First-principles data

crystal & symmetry & system & theory & remark & result & experiment \\
\hline
α-cristobalite SiO2(101) at a coverage of 4.9 NH2 nm⁻² & - & band of the skeletal bend at N bonded to two C and Hf (mixed with the skeletal bend at Hf bonded to five N; the lower in wavenumber of 2 such; one mode per cell) at the reacting site after the step N-H* + Hf(NEtMe)4 → N-Hf(NEtMe)3* + HNEtMe, 1.6 nm² supercell & r2SCAN+rVV10 & not checked against measurements; one of several forms of this termination; the product may have lower forms; less sure, as it couples to atoms that were held & infrared intensity (per cell, field normal to the surface) 9.0 km/mol & - \\
ZnO (wurtzite), Be content 16.7% of cation sites & - & σ = 0, Zn40Be8O48 SQS (one configuration), homogeneous P reversal, wurtzite → h-BN-like → inverted wurtzite & r2SCAN & not checked against measurements & switching barrier 172.9 meV per formula unit; energy of the reversed state relative to the start, with the dopants left in place -0.2 meV per formula unit; spontaneous polarization (half the charge switched along c) 90.0 μC/cm² & - \\
cation-anion co-doped HfO2 (La on 3.12% of metal sites, F on 1.56% of anion sites) in the antipolar orthorhombic Pbca phase & - & 0 GPa, Hf31LaO63F quasirandom supercell, single configuration & r2SCAN+rVV10 & not checked against measurements & shortest edge of the pseudocubic cell 5.017 Å; middle edge of the pseudocubic cell 5.071 Å; longest edge of the pseudocubic cell 5.234 Å & - \\
amorphous HfO2 with 6.7 OH per 100 Å² of surface & - & reaction O-H* + Ru(EtCp)(dmpd) → O-Ru(dmpd)* + EtCpH (Ru(EtCp)(dmpd) = (2,4-dimethylpentadienyl)(ethylcyclopentadienyl)ruthenium), supercell area 1.19 nm², p_gas = 10 Pa & transition-state theory on HSE06-D3(BJ)//r2SCAN+rVV10 & r2SCAN+rVV10 missed its lab check on sticking probabilities; crowded by its periodic images; one patch of a glass that a learned potential made; with estimated vibrations & log10 of the net rate per site in s⁻¹, ignoring competing reactions (150 °C) -15.6; log10 of the net rate per site in s⁻¹, ignoring competing reactions (250 °C) -10.4; log10 of the net rate per site in s⁻¹, ignoring competing reactions (350 °C) -8.5; log10 of the net rate per site in s⁻¹, ignoring competing reactions (450 °C) -7.6 & - \\
amorphous oxide with a metal composition of In:Ga:Zn = 3:1:1 & - & In atom (bonded to 6 O; 3.64 Å from the defect) at an O vacancy holding one H (charge +1; as H on metal; the missing O was bonded to 3 In and 1 Ga; nearest metals Ga at 1.7 Å, In at 2.3 Å, In at 2.6 Å, In at 2.7 Å and In at 3.3 Å) & r2SCAN & not checked against measurements; a learned potential made the glass; without the cell's charged background, about 0.2 eV higher per unit of positive charge; with the core hole its sign may differ & initial-state In 1s binding-energy shift (relative to its element's mean in the defect-free film) -0.06 eV; initial-state In 1s binding-energy shift (relative to the same atom without the defect) -0.03 eV & - \\
SiZr2 & I4/mcm & vacant Si site & r2SCAN & - & relaxation volume (192-site supercell) -3.9 Å³; distance from the vacant site to the nearest Si atom 2.71 Å & - \\
AlN (wurtzite), Lu content 33.3% of cation sites & - & -2% biaxially strained (0001) film, disorder represented by a single Al32Lu16N48 SQS, concerted polarization flip through the flat-layered hexagonal structure & LDA & not checked against measurements & switching barrier 431.8 meV per formula unit; energy of the reversed state relative to the start, with the dopants left in place 2.5 meV per formula unit; spontaneous polarization (half the charge switched along c) 121.8 μC/cm² & - \\
sp²-bonded a-BN & - & one N2 molecule, at one cell's bottleneck, in a ring of 8 B and 8 N atoms, centred 2.1 Å from the nearest atom of the undisturbed glass, closest contact N to B 1.97 Å, at the transition state & r2SCAN+rVV10 & the glass is a bond-switching model; for the intact gas, which may also react with the glass & harmonic wavenumber of the guest with the glass held still (highest mode) 2350 cm-1; harmonic wavenumber of the guest with the glass held still (2nd highest mode) 390 cm-1; harmonic wavenumber of the guest with the glass held still (3rd highest mode) 360 cm-1; harmonic wavenumber of the guest with the glass held still (4th highest mode) 220 cm-1; harmonic wavenumber of the guest with the glass held still (5th highest mode) 170 cm-1 & - \\
isolated neutral Pt–Bi atom pair & - & lowest state found, E(AB) − E(A) − E(B) & scalar-relativistic Hartree-Fock & not checked against measurements; lacks spin-orbit coupling, which matters here & interaction energy (2 Å apart) 4.343 eV; interaction energy (2.2 Å apart) 1.184 eV; interaction energy (2.4 Å apart) -0.213 eV & - \\
amorphous InGaZnO4 with a low mass density of 4.75 g cm⁻³ & - & O atom (bonded to 1 In, 1 Ga and 1 Zn; 3.60 Å from the defect) at an O vacancy holding one H (charge +1; as H on metal; the missing O was bonded to 2 In and 1 Zn; nearest metals In at 2.1 Å, Zn at 2.5 Å, In at 2.6 Å, Zn at 2.9 Å and Zn at 3.7 Å) & r2SCAN & not checked against measurements; a learned potential made the glass; without the cell's charged background, about 0.2 eV higher per unit of positive charge; with the core hole its sign may differ & initial-state O 1s binding-energy shift (relative to its element's mean in the defect-free film) 0.19 eV; initial-state O 1s binding-energy shift (relative to the same atom without the defect) 0.04 eV & - \\
gas-phase dissociative ionization e⁻ + Si(OH)(OMe)3 → Si(OMe)3 + OH⁺ + 2 e⁻ & - & - & PBE0-D3(BJ)//ωB97X-D3(BJ) & not checked against measurements & thermochemical threshold energy at 0 K 18.60 eV & - \\
B(CO)⁻ + H dissociation channel of electron attachment to an isolated BH(CO) molecule & - & - & ωB97M-V//ωB97X-D3(BJ) & not checked against measurements & thermochemical threshold energy at 0 K 2.64 eV & - \\
Si substituting for Al at the coincidence interface of NiAl(110) with bcc Ta(110) & - & one solute per 0.70 nm² of interface, lattice-matched at 2:3 surface cells with a 0° twist, mismatch strain of 0.1% and 0.1% taken up by Ta & RPBE & the same calculation in r2SCAN missed its lab check; an idealized interface, with no sites tried inside the Ta; the conductor would break within itself first & Rice-Wang change in the work of separation per solute atom (negative if embrittling) (solute on the NiAl fracture surface) 0.02 eV & - \\
LuZn3 & Pnma & r2SCAN-optimized geometry with lattice parameters b < a < c & PBEsol & - & mean Fermi velocity 5.28 ×10⁵ m/s & - \\
amorphous MoO3 with 4.1 OH/nm² (model of the native oxide on Mo) & - & reaction [C2H5O]* + Hf(NMe2)4 → NMe2* + [C2H5O]Hf(NMe2)3 (Hf(NMe2)4 = tetrakis(dimethylamido)hafnium) at a full inhibitor layer of ethanol (bound by EtOH + OH* → C2H5O* + H2O; 3.4 per nm²), less one molecule per cell,, 1.46 nm² surface unit cell & rev-vdW-DF2//r2SCAN+rVV10 & not checked against measurements; one patch of a glass that a learned potential made & reaction energy (from the separated reactants to the adsorbed products) -1.67 eV; reaction energy (from the separated reactants to the separated products) -0.77 eV & - \\
4H-CSi & - & Si-site Pd, hexagonal Si site, spin moment 0 μB in charge state +2 and 1 μB in charge state +1 & DD-r2SCAN & such values missed their lab check & relaxation energy (charge +2, from the geometry of charge +1) 0.27 eV; Huang Rhys factor (charge +2, from the geometry of charge +1) 4.3; effective phonon energy (charge +2, along the +2/+1 configuration coordinate) 50 meV; relaxation energy (charge +1, from the geometry of charge +2) 0.29 eV; Huang Rhys factor (charge +1, from the geometry of charge +2) 4.5; effective phonon energy (charge +1, along the +2/+1 configuration coordinate) 53 meV & - \\
isolated neutral Al–K atom pair & - & lowest state identified, spin-unrestricted SCF & scalar-relativistic r2SCAN & - & expectation value of S² (0.9 Å apart) 2.07; expectation value of S² (1 Å apart) 2.02; expectation value of S² (1.1 Å apart) 2.03; expectation value of S² (1.2 Å apart) 2.03; expectation value of S² (1.3 Å apart) 2.04; expectation value of S² (1.4 Å apart) 2.04 & - \\
the gas-phase oxidative addition PtCl2(CO) + H2 → PtH2Cl2(CO) & - & - & transition-state theory with Eckart tunneling on PW6B95-D3(BJ)//ωB97X-D3(BJ) & the same calculation in ωB97M-V missed its lab check on rates; overstated, as the saddle lies below the reactants; may be far slower at low pressure & log10 of the rate constant in cm³ molecule⁻¹ s⁻¹ (100 °C, high-pressure limit) -12.6; log10 of the rate constant in cm³ molecule⁻¹ s⁻¹ (200 °C, high-pressure limit) -12.3; log10 of the rate constant in cm³ molecule⁻¹ s⁻¹ (300 °C, high-pressure limit) -12.2; log10 of the rate constant in cm³ molecule⁻¹ s⁻¹ (400 °C, high-pressure limit) -12.0 & - \\
Li8Pb3 & R-3m & r2SCAN-optimized geometry & r2SCAN + Boltzmann transport with a constant relaxation time & this method missed its lab check on Hall coefficients for a constant mean free path; so anisotropic that a polycrystal's value can lie far from the mean & ordinary weak-field Hall coefficient at 295 K (negative if electron-like) (field along a) -1.02 ×10⁻¹⁰ m³/C; ordinary weak-field Hall coefficient at 295 K (negative if electron-like) (field along c) 3.03 ×10⁻¹⁰ m³/C; ordinary weak-field Hall coefficient at 295 K (negative if electron-like) (averaged over directions) 0.334 ×10⁻¹⁰ m³/C & - \\
RhAl & Pm-3m & free-standing 0.44 nm diameter [111] nanowire, 6 atoms per repeat, as Al3Rh3 & RPBE on rescaled r2SCAN geometries & its moments gain little, and may vanish with more k-points & density of states at the Fermi level 1.26 states/(eV atom) & - \\
cuprite Cu2O & - & Cr in an interstitial position & r2SCAN with HSE06 band edges & a lower state may be missing; the guest may have taken a host atom's site; a further charge may be stable & highest stable charge 2 e & - \\
an SnS-type monolayer of GeS & - & at -2% strain along the armchair axis with the other axis held, in a form with no polar shift, on the polar form's lattice & PBEsol & not checked against measurements & energy relative to the polar form 59.90 meV per 4-atom cell & - \\
C14 Laves phase Na2Ba & P63/mmc & - & r2SCAN & a lower, magnetic state may exist & lattice constant a 7.393 Å; lattice constant c 11.936 Å & a = 7.393, c = 11.999 Å (diffraction) \\
the gas-phase dissociative ionization e⁻ + Ga(CF3)3 → Ga(CF3)2 + CF3⁺ + 2 e⁻ & - & - & ωB97M-V//ωB97X-D3(BJ) & not checked against measurements & thermochemical threshold energy at 0 K 11.90 eV & - \\